1. Ta2SiS (Amm2): GGA-PBEsol atomic volume 16.2 Å3/atom
2. CoCl2 (P-3m1): GGA-PBEsol magnetization M 1.00 Bohr magnetons per atom
3. Cu3TeS3Cl (R3m), (0001) in-plane biaxial strain of -0.8%: SevenNet-0 (machine-learned potential) (remark: without LO-TO splitting) highest-frequency Γ mode without LO–TO splitting 319 cm-1 [expt.: unstrained Cu3TeS3Cl (R3m): highest zone-centre phonon 359 cm⁻¹ (powder, Raman)]
4. BaLu2Co2O7 (C2/m): PBE+U atomic volume 12.1 Å3/atom
5. In2SeS, sheet: PBE+D4 (remark: doubtful) CBM depth below vacuum 4.35 eV
6. ordered Sr0.5Ca0.5ZrO3 (Fm-3m): rSCAN electron effective mass m* 0.52 mₑ
7. SnCN2 (Ima2): GGA-PBEsol atomic volume 10.5 Å3/atom
8. LuAuAl (F-43m): GGA-PBE electronic DOS in a window of about ±0.2 eV centered on the Fermi energy 1.179 states/eV per atom, ⟨vF⟩ 2.532 10⁵ m/s
9. KVSe2 (C2/c): GGA-PBEsol atomic volume 27.3 Å3/atom
10. MgHg2Se3 (Immm), at the lattice parameters of MgCd2Se3: GGA-PBEsol mean NN distance 2.755 angstrom, mean distance between the mercury site and the 6 closest atoms 2.818 angstrom
11. Ti5VC6 (C2/m): GGA-PBE atomic volume 10.0 Å3/atom
12. Cs6OCl4 (R-3c), ε_[11-20] = -1.6%, uniaxial: GGA-PBEsol calculated E_gap 2.28 eV
13. TaNbN2 (P3m1): WC electronic DOS in a window of about ±0.2 eV centered on the Fermi energy 0.253 states/eV per atom, ⟨vF⟩ 3.256 10⁵ m/s
14. Na3AsSe4 (P-421c), (001) in-plane biaxial strain of +2.25%: PET-OMat-S (machine-learned potential) strain energy 2.638 meV atom⁻¹, mean in-plane stress σ∥ (positive = tensile) 0.711 GPa
15. Bi2Mn2O3Se2 (I4/mmm), ε_[100] = +2%, uniaxial: GGA-PBE (remark: not the ground state) calculated E_gap 0.00 eV
16. FeO4 (C2/c), at the lattice parameters of RuO4: r²SCAN+D3(BJ) (remark: doubtful) direction-averaged hole mass mh (harmonic mean) 3.328 mₑ
17. CoPdGeSi (Pmm2), on the lattice of CoNiGeSi: GGA-PBE (remark: doubtful) spin polarization P close to the Fermi level -35.05 %
18. InGa2Sb2As (Imm2): GGA-PBEsol (remark: doubtful) Debye temperature from elastic constants 245.1 K
19. HfSnS2Se2 (P3m1), (0001) in-plane biaxial strain of +1.5%: HSE06@PBE calculated E_gap 1.37 eV
20. ordered Ge0.5Si2.5N4 (R-3m), (0001) in-plane biaxial strain of +2.4%: GFN1-xTB (tight binding) atomic volume 9.5 Å3/atom
21. ordered WS1.25Se0.75 (Pm), (001) in-plane biaxial strain of -1%: LDA calculated lowest direct band-gap energy E_dir 1.035 eV
22. WVS4, nanosheet, biaxial strain ε∥ = +1.5%: r²SCAN workfunction 6.03 eV
23. Ti2CoSi (F-43m): GGA-PBE atomic volume 13.6 Å3/atom
24. sodium cobalt oxide (NaCoO2) (Pmmn): GGA-PBE largest local spin magnetic moment μ_spin 1.595 μ_B, ΔE (vs. R-3m phase) 142.4 meV atom⁻¹